rev-vdW-DF2 gives trigonal MoWS3Se (P3m1) (+2% equibiaxial strain in (0001)) a CBM effective mass of 0.61 mₑ.

r2SCAN+rVV10 gives trigonal B2AsSb (P3m1) an average volume per atom of 15.8 Å^3/atom.

GFN1-xTB (tight binding) gives wurtzite BN (uniaxial strain ε = -1.6% along [11-20]) an average volume per atom of 5.8 Å^3/atom. As measured, unstrained BN (F-43m) has a volume of 5.91 Å³/atom (diffraction).

PBEsol predicts that Cu2ZnSnS4 (I-42m) (+2.25% biaxial strain in the (110) plane) has a theoretical band gap of 0.00 eV.

RPBE predicts that NaCl-type BiY has an average volume per atom of 32.6 Å^3/atom.

PBEsol predicts that tetragonal TaGaO4 (I41/amd) has a lowest optical phonon frequency at Γ (imaginary shown as negative) of 109.8 cm^-1.

LDA gives hexagonal HgO a theoretical band gap of 1.13 eV. In the lab, HgO (montroydite, Pnma) shows a band gap of 1.9 eV.

AM05 predicts that tetragonal BaK2GeO4 (I-4) has a hole effective mass (harmonic mean over directions) of 7.807 mₑ.